When PdPtSe4 (P21/c) (1 + 1 superlattice) is calculated with WC, the DOS within ~0.4 eV of E_F is 0.580 states/eV per atom.
When AlB₂ (No. 191) is calculated with DFT-HSE06, the DOS within ~0.4 eV of E_F is 0.108 states/eV per atom.
When Ga₂VZn (No. 119) is calculated with DFT-HSE06, the DOS within ~0.4 eV of E_F is 0.337 states/eV per atom.
When Nb₂S (No. 129) is calculated with HSE06+D3(BJ), the DOS within ~0.4 eV of E_F is 0.420 states/eV per atom.
When CoMnNi₂ (No. 123) is calculated with TM, the DOS within ~0.4 eV of E_F is 1.161 states/eV per atom, the spin polarization ratio near the Fermi energy is 15.69 % and the maximum atom-resolved spin moment is 2.903 μB.
When BC₂MoW (No. 25) (2 + 2 superlattice) is calculated with DFT-r2SCAN, the DOS within ~0.4 eV of E_F is 0.431 states/eV per atom.
We ran DFT-HSE06 on Ni₃Sb (No. 194) and found that its DOS within ~0.4 eV of E_F is 0.447 states/eV per atom.
When Ge₂LaPt (No. 63) is calculated with DFT-PBEsol, the DOS within ~0.4 eV of E_F is 0.382 states/eV per atom.
We ran DFT-PBEsol on CuPZr₄ (No. 124) and found that its DOS within ~0.4 eV of E_F is 0.904 states/eV per atom.
When LaOs₄Y (No. 216) (1 + 1 superlattice) is calculated with DFT-r2SCAN, the DOS within ~0.4 eV of E_F is 1.052 states/eV per atom and the maximum zone-centre phonon frequency ω_max of the modelled cell is 194.5 cm^-1.
When CCa₆Mg₂N (No. 123) (1 + 1 superlattice) is calculated with optB88-vdW, the DOS within ~0.4 eV of E_F is 0.883 states/eV per atom.
When GaNiSc (No. 74) is calculated with DFT-r2SCAN, the DOS within ~0.4 eV of E_F is 0.634 states/eV per atom.
When Bi₂SrZn₂ (No. 139) is calculated with DFT-PBEsol, the DOS within ~0.4 eV of E_F is 0.310 states/eV per atom.
When CuGaNSr (No. 129) is calculated with HSE12s, the DOS within ~0.4 eV of E_F is 0.235 states/eV per atom.
We ran DFT-PBEsol on GeSiY (No. 191) (3 + 3 superlattice) (remark: doubtful) and found that its DOS within ~0.4 eV of E_F is 0.538 states/eV per atom.
We ran DFT (LDA) on ordered ZnSe₀.₅S₀.₅ (No. 129) (2 + 2 superlattice) and found that its DOS within ~0.4 eV of E_F is 0.265 states/eV per atom.
We ran DFT-r2SCAN on C15 Al₂Y and found that its DOS within ~0.4 eV of E_F is 0.494 states/eV per atom.
In experiments on CoGeMn (P63/mmc), the ordered moment is 2.4 μB (hexagonal Ni2In-type, for Mn, NMR). When CoGeMn (No. 194) is calculated with DFT-PBEsol, the DOS within ~0.4 eV of E_F is 0.791 states/eV per atom, the spin polarization ratio near the Fermi energy is -11.56 %, the maximum atom-resolved spin moment is 2.494 μB, the volumetric magnetocrystalline anisotropy K_mc (positive for easy axis, negative for easy plane) is -0.313 MJ/m³ and the orbital contribution to the magnetic moment of the most magnetic element is 0.014 μB.
When cubic BaNbO₃ is calculated with SCAN+rVV10, the DOS within ~0.4 eV of E_F is 0.249 states/eV per atom.
We ran PBEsol+SOC on FeO₆RuSr₂ (No. 225) and found that its DOS within ~0.4 eV of E_F is 0.640 states/eV per atom, its maximum atom-resolved spin moment is 3.665 μB and its largest absolute orbital contribution to an atom's magnetic moment is 0.078 μB.
When NaS₂Ti (No. 164) is calculated with BLYP, the DOS within ~0.4 eV of E_F is 0.590 states/eV per atom.
When ordered Sr₀.₅Ca₀.₅Pt₂Sb₂ (No. 99) (1 + 1 superlattice) is calculated with DFT-PBEsol, the DOS within ~0.4 eV of E_F is 0.469 states/eV per atom.
When ordered Hf₀.₅Zr₀.₅SeTe (No. 156) (1 + 1 superlattice) is calculated with r²SCAN+D3(BJ), the DOS within ~0.4 eV of E_F is 0.166 states/eV per atom.
We ran DFT-r2SCAN on Zr6SnPb (P-3m1) (2 + 2 superlattice) and found that its DOS within ~0.4 eV of E_F is 0.896 states/eV per atom.
When PbCu2O3 (Pmmn) is calculated with LAK, the DOS within ~0.4 eV of E_F is 0.320 states/eV per atom.
We ran r²SCAN+rVV10 on MnNi₅ (No. 38) and found that its DOS within ~0.4 eV of E_F is 0.940 states/eV per atom, its spin polarization ratio near the Fermi energy is -65.18 % and its maximum atom-resolved spin moment is 3.595 μB.
When ordered Pd₂Te₀.₅S₀.₅ (No. 187) (1 + 1 superlattice) is calculated with DFT-r2SCAN, the DOS within ~0.4 eV of E_F is 0.544 states/eV per atom, the Voigt–Reuss–Hill shear modulus is 19.46 GPa, the modulus of elasticity (Hill average) is 55.58 GPa, the polycrystalline Poisson's ratio ν (Hill average) is 0.428, the longitudinal sound velocity v_l (polycrystalline) is 4.124 km s⁻¹ and the polycrystalline transverse sound velocity is 1.463 km s⁻¹.
We ran DFT-PBEsol on CoGa₂Ni (No. 123) (3 + 3 superlattice) and found that its DOS within ~0.4 eV of E_F is 0.529 states/eV per atom, its spin polarization ratio near the Fermi energy is 3.58 % and its maximum atom-resolved spin moment is 0.319 μB.
When ordered AgCdIn₀.₅Ga₀.₅ (No. 6) is calculated with DFT-PBEsol, the DOS within ~0.4 eV of E_F is 0.312 states/eV per atom.
We ran HISS on LaCoGeP (P4/nmm) and found that its DOS within ~0.4 eV of E_F is 0.276 states/eV per atom.
When AuCuGa₄In₂La₂ (No. 25) (2 + 2 superlattice) is calculated with DFT-r2SCAN, the DOS within ~0.4 eV of E_F is 0.291 states/eV per atom.
We ran AM05 on ordered Cs₀.₅K₀.₅TlPb (No. 99) and found that its DOS within ~0.4 eV of E_F is 0.403 states/eV per atom.